Crystal  Space group  Case  experiment  Theory  Result
MgAs2O6 (10-11) surface  P-31m  -  -  r²SCAN+rVV10  surface energy γ 1.25 J/m2
AlO(OH)  Pmn21  -  bulk modulus 152 GPa (powder, static compression)  DFT-r2SCAN  bulk modulus B0 172 GPa
PtTe  R-3m  -  volume 22.65 Å³/atom (diffraction)  DFT-r2SCAN  average volume per atom 24.6 A^3/atom
Cs5InTe4  I-42m  -  -  r²SCAN+rVV10  ΔEf -1.02 eV per atom
NaCa3MgAlIr2O12  I41/a  -  -  DFT-r2SCAN  average volume per atom 11.0 A^3/atom
ScTiPt2  P4/mmm  -  -  DFT-r2SCAN  average volume per atom 16.6 A^3/atom
Bi2Te3-type indium(III) telluride  -  without spin polarization  In2Te3 (F-43m): volume 35.18 Å³/atom (diffraction)  r²SCAN+rVV10  average volume per atom 30.9 A^3/atom
Mg5B4  P-3m1  -  -  DFT-r2SCAN  density 2.22 g/cm^3; signed distance to the hull of all other phases (positive above) 15 meV atom⁻¹